Computed values

With PBE, we obtain for the (010) surface of TaWGe2Si2 (Amm2) (7.0 Å film) a density of states within about 0.2 eV of the Fermi level of 0.671 states/eV per atom.

With rev-vdW-DF2, we obtain for the (11-20) surface of SnSi2Ge3 (P3m1) (8.1 Å film, hydrogen-capped) a calculated band gap of 1.1 eV.

With PBE, we obtain for cubic Ca$_{6}$AsNSb$_{2}$ (No. 225) a volume of 27 Å³/atom.

With r2SCAN+rVV10, we obtain for a (11$\bar{2}$0)-oriented film of KCaCO$_{3}$F (approximately 8 Å thick, with Se on the outermost O sites) an electron affinity of 2.0 eV.

Calculations on a (10$\bar{1}$0)-oriented film of AlAs (slab thickness of about 14 Å) with PBEsol+D3 yield an ionization energy of 5.4 eV.

With r2SCAN, we obtain for a (111) film of Rh (about 11 Å thick) a work function of 5.1 eV.

With MACE-MPA-0 (machine-learned potential), we obtain for a (010) slab of orthorhombic PdNiGeSi (No. 31) (film 11.5 angstroms in thickness) a surface energy of 1.2 J/m2.

Calculations on a neutral Ge monovacancy (next to 1 Ge and 3 Si) in trigonal Sn$_{2}$SiGe$_{3}$ (No. 156) (24-site supercell) with LDA yield a density of states within about 0.4 eV of the Fermi level of 0.262 states/eV per atom.

Calculations on monoclinic Sc$_{2}$InCu$_{3}$O$_{6}$ (No. 12) with LDA yield a mean electron effective mass of 0.76 m_e.

Calculations on a two-dimensional (2D) nanosheet of orthorhombic Ge$_{2}$SeTe (No. 26) (3-layer) with r2SCAN+rVV10 yield a mean distance to the nearest neighbour of 2.626 Å and a height between the outermost atoms of 14.84 Å.

With MACE-MPA-0+D3(BJ) (machine-learned potential), we obtain for a (10$\bar{1}$0) slab of hexagonal NaBaP (No. 189) (film 13.6 angstroms in thickness) a surface energy of 0.8 J/m2.

With LDA, we obtain for InSc2AlO6 (R3) a formation energy of -3.2 eV/atom.

Calculations on a (111) slab of Cu (film 16.4 angstroms in thickness) with PW91 (remark: doubtful: it includes the strain energy of another functional's geometry) yield a surface energy of 1.3 J/m2. Measurements on Cu (Fm-3m) find a mean surface energy of 1.67 J/m² (near melting point).

Calculations on tetragonal Mn$_{2}$FeCoNi$_{12}$ (No. 139) with PET-OMat-S (machine-learned potential) yield a shear modulus (Hill average) of 91.93 GPa, a Young's modulus (Hill average) of 234.3 GPa, a highest zone-centre vibration of the computed cell of 284.6 cm⁻¹ and an energy of mixing from MnCoNi6 and MnFeNi6 in the P4/mmm structure of 0.666 meV/atom.

Calculations on a neutral Ga monovacancy (site 1 of 3) in trigonal InGa$_{3}$S$_{4}$ (No. 156) (vs. pure elements, 32 atoms/cell) with MACE-MPA-0+D3(BJ) (machine-learned potential) yield a formation energy of 2.4 eV.

With WC, we obtain for the (11-20) surface of Li4Mg2AuGa (R3m) (4.6 Å film) (remark: doubtful: it includes the strain energy of another functional's geometry) a surface energy of 0.8 J/m2.

Calculations on Ga substituting for Si in NbSiC2 (P63mc) (1 in 8) with RPBE yield a density of states within about 0.4 eV of the Fermi level of 0.375 states/eV per atom.

With PET-MAD-S 1.6 (machine-learned potential), we obtain for a (0001) slab of dhcp Pd (film 4.5 angstroms in thickness) a surface energy of 1.6 J/m2. In the lab, Pd (fcc, Fm-3m) shows a mean surface energy of 2.1 J/m².

With PBEsol, we obtain for As incorporated on the Sn sublattice (8-fold site) in shandite-type Ni$_{3}$Sn$_{2}$S$_{2}$ (No. 166) (with 25% arsenic) a density of states within about 0.4 eV of the Fermi level of 0.466 states/eV per atom.

Calculations on a two-dimensional (2D) nanosheet of rhombohedral In$_{2}$SeS (No. 160) (4-layer) with rVV10 yield a mean electron effective mass of 0.15 m_e.

Calculations on a (001) slab of rock-salt MgTe (film 9.0 angstroms in thickness) with PBE yield a surface energy of 0.3 J/m2.

With HSE06@PBE, we obtain for a (110) slab of orthorhombic MgTa$_{2}$O$_{6}$ (No. 31) (film 8.9 angstroms in thickness) a calculated smallest direct gap of 4.954 eV. Experimentally, MgTa2O6 (P42/mnm) has an optical gap of 4.28 eV (at an unstated temperature, from the absorption edge in transmission, on a single crystal).

Calculations on a neutral Si-on-Ge antisite in Mg8SiGe3 (Pm-3m) (24-atom cell) with r2SCAN yield a mean outward shift of the defect site's first shell of neighbours of -0.005 Å and a largest shift of a host atom of 0.005 Å.

With LDA, we obtain for Sb incorporated on the Ge sublattice in a sheet of GeTiO$_{3}$ (with 16.7% antimony) (remark: doubtful) an ionization energy of 3.8 eV.

Calculations on a (101) film of MnFe (about 8 Å thick ({111} on the underlying cubic axes), with Co for the outermost Mn) with PBEsol (remark: doubtful: the cells may be in different spin or electronic states, so their differences needn't come from the stated change) yield a density of states within about 0.2 eV of the Fermi level of 1.392 states/eV per atom.

Calculations on N substituting for C (site 4 of 4) in NbSi3C4 (P3m1) (6.25% N) with PBEsol yield a lattice constant a of 3.119 Å, a lattice constant c of 10.63 Å, a mean distance from the doped site to its 4 nearest neighbours of 1.946 Å and a change in volume per atom of -0.498 %.

Calculations on tetragonal Ba$_{3}$HfO$_{5}$ (No. 140) with SevenNet-0 (machine-learned potential) yield a shear modulus (Hill average) of 25.90 GPa, a Young's modulus (Hill average) of 67.43 GPa, an elastic constant C11 of 89.91 GPa, an elastic constant C12 of 27.82 GPa, an elastic constant C13 of 44.26 GPa and an elastic constant C33 of 104.6 GPa.

With PBE, we obtain for K incorporated on the Ba sublattice (site 1 of 2) in orthorhombic Ba$_{3}$HfTi$_{2}$O$_{9}$ (No. 25) (substitution level 1/6) a lattice constant a of 4.070 Å, a lattice constant b of 12.12 Å, a lattice constant c of 4.222 Å, a mean distance from the doped site to its 12 nearest neighbours of 2.949 Å and a change in volume per atom of 0.003 %.

Calculations on orthorhombic Ba$_{2}$SnPbZr$_{4}$O$_{12}$ (No. 38) with WC (remark: doubtful: it includes the strain energy of another functional's geometry) yield a formation energy of -3.0 eV/atom.

Calculations on a (11$\bar{2}$0) slab of rhombohedral RuRh (No. 166) (film 8.1 angstroms in thickness) with PBE yield a density of states within about 0.2 eV of the Fermi level of 1.530 states/eV per atom.

With PBE+D3(BJ), we obtain for a two-dimensional (2D) nanosheet of monoclinic CuNi$_{3}$I$_{8}$ (No. 12) (2-layer) a calculated band gap of 0.0 eV.

With LDA, we obtain for trigonal CSi$_{3}$ (No. 156) a calculated band gap of 0.0 eV.